{"compound": "Sn3SiO8", "space_group": "Immm", "method": "HSE06@PBE", "theoretical Eg (direct) [eV]": 3.341}
{"compound": "TiSiO4", "space_group": "P63mc", "system": "-0.5% biaxial strain in the (0001) plane", "method": "DFT-HSE06", "theoretical Eg (direct) [eV]": 5.826}
{"compound": "Pb3ZrO5", "space_group": "I4/mcm", "system": "at 1.5 GPa", "method": "PBE0@PBE", "theoretical Eg (direct) [eV]": 3.318}
{"compound": "cubic BP", "method": "GW (G0W0@LDA)", "theoretical Eg (direct) [eV]": 4.289, "measured": "BP (F-43m): smallest direct gap = 4.25 eV (film, photo- and electroreflectance)"}
{"compound": "ordered ZnS0.8Se0.2", "space_group": "Cm", "method": "HSE06@PBE", "theoretical Eg (direct) [eV]": 2.971}
{"compound": "AlYSc2N4", "space_group": "P4/mmm", "system": "keeping the Sc2InAlN4 lattice", "method": "PBEsol0", "theoretical Eg (direct) [eV]": 1.677}
{"compound": "alpha-PbCsI3", "space_group": "Pm-3m", "method": "PBEsol0", "theoretical Eg (direct) [eV]": 2.483}
{"compound": "TlScCs2Cl6", "space_group": "Fm-3m", "system": "biaxial ε∥ = +1.6%, (001) plane", "method": "DFT-HSE06", "theoretical Eg (direct) [eV]": 4.674}
{"compound": "GeInSbTe4", "system": "two-dimensional (2D) nanosheet, keeping the GeBiSbTe4 lattice", "method": "DFT-HSE06", "theoretical Eg (direct) [eV]": 1.170}
{"compound": "chalcopyrite InAgSe2", "system": "at 1.5 GPa", "method": "LAK", "theoretical Eg (direct) [eV]": 0.761, "measured": "InAgSe2 (I-42d) at ambient pressure: band gap = 1.23 eV (approximate)"}
{"compound": "GaLiS2", "space_group": "P-3m1", "system": "biaxial ε∥ = +3%, (0001) plane", "method": "DFT-HSE06", "theoretical Eg (direct) [eV]": 2.959, "measured": "unstrained GaLiS2 (Pna21): band gap = 4.15 eV"}
{"compound": "In5GaN6", "space_group": "P3m1", "system": "+1% uniaxial strain along [0001], other dimensions held", "method": "DFT-HSE06", "theoretical Eg (direct) [eV]": 0.664}
{"compound": "Ti2La3N3O4", "space_group": "I-4m2", "method": "PBE0", "theoretical Eg (direct) [eV]": 2.979}
{"compound": "4H-SiC", "space_group": "P6_3mc", "system": "biaxial ε∥ = -1%, (11-20) plane", "method": "DFT-r2SCAN", "theoretical Eg (direct) [eV]": 3.798, "measured": "unstrained SiC (3C, F-43m): smallest direct gap = 6.0 eV (298 K)"}
{"compound": "CdBaAs2O7", "space_group": "P-1", "system": "+3% biaxial strain in (001), no Poisson relaxation", "method": "HSE06@PBE", "theoretical Eg (direct) [eV]": 4.315}
{"compound": "Zn3BeS3Se", "space_group": "R3m", "method": "DFT-HSE06", "theoretical Eg (direct) [eV]": 3.112}
{"compound": "CdSiMoO6", "space_group": "P312", "method": "HSE06@PBE", "theoretical Eg (direct) [eV]": 3.977}
{"compound": "YGa2N3", "space_group": "Cm", "system": "at 5 GPa", "method": "HSE06@PBE", "theoretical Eg (direct) [eV]": 2.629}
{"compound": "thiogallate-type Al2CdS4", "system": "biaxial ε∥ = +2%, (110) plane", "method": "rSCAN", "theoretical Eg (direct) [eV]": 3.353, "measured": "Al2CdS4 (I-4): optical gap = 3.94 eV (assuming a direct transition, at 85 K, from optical transmittance and reflectance, on a single crystal)"}
{"compound": "MgCdHF3", "space_group": "Cmcm", "system": "+1.5% biaxial strain in the (001) plane, other dimensions held", "method": "HSE06+D3(BJ)", "theoretical Eg (direct) [eV]": 6.178}
{"compound": "rocksalt PbS", "method": "GW (G0W0@LDA)", "theoretical Eg (direct) [eV]": 0.870, "measured": "smallest direct gap = 0.41 eV (rocksalt, 300 K, direct)"}
{"compound": "CdMg2O3", "space_group": "Immm", "method": "HSE06@PBE", "theoretical Eg (direct) [eV]": 4.107}
{"compound": "rutile MgF2", "space_group": "P42/mnm", "system": "-2.4% biaxial strain in the (001) plane", "method": "GW (G0W0@LDA)", "theoretical Eg (direct) [eV]": 11.95, "measured": "unstrained MgF2 (P42/mnm): band gap = 12.0 eV"}
{"compound": "SnSiO4", "space_group": "Cmmm", "system": "+4.5% shear strain between [100] and [010]", "method": "HSE06@PBE", "theoretical Eg (direct) [eV]": 4.063}
{"compound": "cubic perovskite ZrCaO3", "system": "at 3 GPa", "method": "DFT-PBE", "theoretical Eg (direct) [eV]": 3.657}
{"compound": "antifluorite Na2S", "system": "biaxial ε∥ = +1%, (001) plane", "method": "GW (G0W0@PBE)", "theoretical Eg (direct) [eV]": 4.092}
{"compound": "TiZrLaLiO6", "space_group": "P2/m", "method": "DFT-HSE06", "theoretical Eg (direct) [eV]": 3.755}
{"compound": "SnSe2", "space_group": "I-42d", "system": "keeping the SnS2 lattice", "method": "DFT-HSE06", "theoretical Eg (direct) [eV]": 2.065, "measured": "unstrained SnSe2 (CdI2 type (C6), P-3m1): smallest direct gap = 1.62 eV (direct transition, optical absorption)"}
{"compound": "SnS2", "system": "two-dimensional (2D) nanosheet, keeping the PtS2 lattice", "method": "DFT-PBE", "theoretical Eg (direct) [eV]": 1.826}
{"compound": "Cd3SeTe2", "space_group": "I-4m2", "system": "at 4.5 GPa", "method": "DFT-HSE06", "theoretical Eg (direct) [eV]": 1.463}
{"compound": "InCaRbP2", "space_group": "P-4m2", "system": "biaxial ε∥ = +2.4%, (001) plane", "method": "HSE06@PBE", "theoretical Eg (direct) [eV]": 1.462}
{"compound": "Zr2HfBa3O9", "space_group": "Cmmm", "system": "biaxial ε∥ = -1.5%, (001) plane", "method": "DFT-PBEsol", "theoretical Eg (direct) [eV]": 3.384}